DFT results

magnesium zinc arsenide Mg2ZnAs2 (Ibam), ε_[001] = -1.5%, uniaxial by PET-OMAD-S (machine-learned potential) → V/N 19 Å³ per atom
calcium silver tin sulfide CaAg2SnS4 (I222) by AM05 → V/N 23 Å³ per atom
Ta-Cu-Au-Zn compound Ta3CuAu2Zn6 (Cmmm) by rMS-RPBEl → V/N 15 Å³ per atom
Sr-Ca-Bi compound Sr2CaBi2 (Cmc2_1) by r2SCAN (remark: doubtful: it relaxed to a cell whose proportions differ from the given one's by over 8%) → V/N 40 Å³ per atom
sodium rhenium fluoride NaReF6 (Fm-3m) by r2SCAN → V/N 18 Å³ per atom
Li-Nb-Co-Al compound LiNbCoAl (F-43m) by r2SCAN → V/N 13 Å³ per atom
ordered Sn0.2Ge0.4Si0.4 (Imm2), ε_[100] = +3%, uniaxial by PET-OMat-S (machine-learned potential) → V/N 25 Å³ per atom
sodium uranium oxide Na4UO5 (I4/m) by PBEsol → V/N 13 Å³ per atom
Ta-Pt compound Ta8Pt (I4/mmm) by EAM (force field) → V/N 18 Å³ per atom
EuFCl (P4/nmm), +2% uniaxial strain along [001] by r2SCAN → V/N 19 Å³ per atom
ordered In0.5Al0.5Bi (Pmn2_1) by MACE-MPA-0 (machine-learned potential) → V/N 36 Å³ per atom
Sc3In3TiSe8 (R-3m) by r2SCAN → V/N 26 Å³ per atom
Mo-Ga compound MoGa (R-3m) by PBEsol → V/N 15 Å³ per atom
Ta10Nb3 (P-1), at 6 GPa by PBEsol → V/N 17 Å³ per atom
Fe-Pt-Co-Pd compound Fe8Pt6CoPd (P-1), under 10 GPa pressure by CHGNet 0.3.0 (machine-learned potential) → V/N 12 Å³ per atom
CrGeO3 (Pmma), ferromagnetic by LDA → V/N 12 Å³ per atom
beryllium telluride BeTe (F-43m) by HSE06 → V/N 22 Å³ per atom
C5H3ClN2O2 (P1), under 8 GPa pressure by MACE-MPA-0+D3(BJ) (machine-learned potential) → V/N 9 Å³ per atom; vs experimental value: C5H3ClN2O2 (P1) at ambient pressure: volume = 11.50 Å³/atom (100 K, diffraction)
Ge5MoRh4 (P4/mmm) by HSE06 → V/N 14 Å³ per atom
niobium sulfide NbS2 (P6_3/mmc), ε_[11-20] = -1%, uniaxial by GFN1-xTB (tight binding) (remark: doubtful: it relaxed to a cell whose proportions differ from the given one's by over 8%) → V/N 15 Å³ per atom
lithium tantalum oxide Li3TaO4 (P-42_1m) by SCAN+rVV10 → V/N 9 Å³ per atom; vs experimental value: Li3TaO4 (C2/c): volume = 9.43 Å³/atom (293 K, diffraction)
Sc5Sb4Se (I4/m) by PET-OMAD-S (machine-learned potential) → V/N 23 Å³ per atom
C2N2S3 (Pnma), under 6 GPa pressure by HSE06+D3 → V/N 15 Å³ per atom; vs experimental value: C2N2S3 (Pnma) at ambient pressure: volume = 19.37 Å³/atom (diffraction)
Ru-Al compound Ru2Al3 (I4/mmm), -1.5% (001) biaxial strain by PET-OMAD-S (machine-learned potential) → V/N 13 Å³ per atom